Calculated properties

crystal  space group  system  functional  remark  result  expt.
Zr4C2PSe  P-6m2  -  HSE06  -  volume 16 Å³/atom  -
ZnLi2GeS4  Fmm2, #42  -  r²SCAN  -  volume 20 Å³/atom  ZnLi2GeS4 (Pc): volume = 19.84 Å³/atom (296 K, diffraction)
SnHfS2Se2  C2, #5  -  GGA-PBEsol  -  density of states within about 0.4 eV of the Fermi level 0.165 states/eV per atom  -
ZnRh2Hf  P4/mmm, #123  neutral missing Zn atom, 32-atom supercell, elemental reference states  HSE06  doubtful: it includes the strain energy of another functional's geometry  formation energy 2.5 eV  -
Ti5WRu6  Immm  (001) surface, 6.5 Å film  HSE06  -  theoretical band gap 0.0 eV  -
Cu3AgRu2  Amm2, #38  (110) surface, thickness t = 4.4 Å  GGA-PBEsol  -  density of states within about 0.2 eV of the Fermi level 0.780 states/eV per atom  -
Sn7GaSi6Ge10  P1, #1  large pair separation  HSE06  doubtful  density of states within about 0.4 eV of the Fermi level 0.096 states/eV per atom  -
HfTiCrN3  P3m1, #156  neutral missing Cr atom, 24-atom supercell, elemental reference states  HSE06  not the ground state; doubtful: it includes the strain energy of another functional's geometry  formation energy 1.2 eV  -
HfBaN2  P4/nmm, #129  substitutional Ta on the Hf site, substitution level 1/8  HSE06  doubtful: it includes the strain energy of another functional's geometry  substitution energy 1.7 eV  -
Ni5Ti3  Amm2, #38  -  MACE-MPA-0 (machine-learned potential)  -  formation energy -0.4 eV/atom  -
SnGa6ZnN8  Pm, #6  neutral Zn-on-Ga antisite (site 5 of 6), 32-atom supercell, elemental reference states  PET-OMat-S (machine-learned potential)  -  formation energy 1.6 eV  -
Sn4In3AgBa2  C222, #21  substitutional Ga on the Sn site (site 1 of 3), substitution level 1/12  HSE06  -  substitution energy -0.3 eV  -
Cr5V  Cmmm, #65  neutral missing Cr atom (next to 8 Cr), 24-atom host supercell  GGA-PBEsol  -  density of states within about 0.4 eV of the Fermi level 0.784 states/eV per atom  -
SrCo2P4  I4/mmm  -  r²SCAN  -  lattice constant a 6.576 Å; lattice constant c 5.313 Å; density 4.761 g/cm³; mean distance to the nearest neighbour 2.291 Å; mean distance from Sr to its 24 nearest neighbours 3.448 Å  -
NiMgSi  Pnma, #62  (010) surface, thickness t = 9.9 Å  HSE06  -  work function 4.4 eV  -
IrRu2  P-3m1, #164  (10-10) surface, thickness t = 9.4 Å  GGA-PBEsol  -  density of states within about 0.2 eV of the Fermi level 1.338 states/eV per atom  -